First-principles data

Mo4AlGeC2 (P-6m2), -2.4% (10-10) biaxial strain by HSE06 hybrid DFT -> cell volume per atom 12.7 Å^3/atom
Ti2ZnN (P63/mmc) by vdW-DF -> cell volume per atom 13.6 Å^3/atom
B2 RhAl, +1% (110) biaxial strain by DFT (PBEsol) -> cell volume per atom 13.4 Å^3/atom
Mo-Rh compound MoRh8 (I4/mmm), -1% (001) biaxial strain by GFN1-xTB (tight binding) -> cell volume per atom 14.7 Å^3/atom
C4H6N6O3 (C2/c), at 2 GPa by r²SCAN+D3(BJ) -> cell volume per atom 8.5 Å^3/atom; vs experiment: C4H6N6O3 (C2/c) at ambient pressure: volume = 9.76 Å³/atom (100 K, diffraction)
In4Ga3AlAs8 (indium gallium aluminum arsenide) (P-4m2), uniaxial strain ∥ [110]: +3% by MACE-MPA-0 (machine-learned potential) -> cell volume per atom 26.8 Å^3/atom
K2NiF4-type Ca2GeO4 by HSE06 hybrid DFT -> cell volume per atom 11.7 Å^3/atom; vs experiment: Ca2GeO4 (Pnma): volume = 14.46 Å³/atom (295 K, diffraction)
La-Pt-Au-Ga compound LaPt4AuGa2 (R-3m) by r2SCAN meta-GGA -> cell volume per atom 18.6 Å^3/atom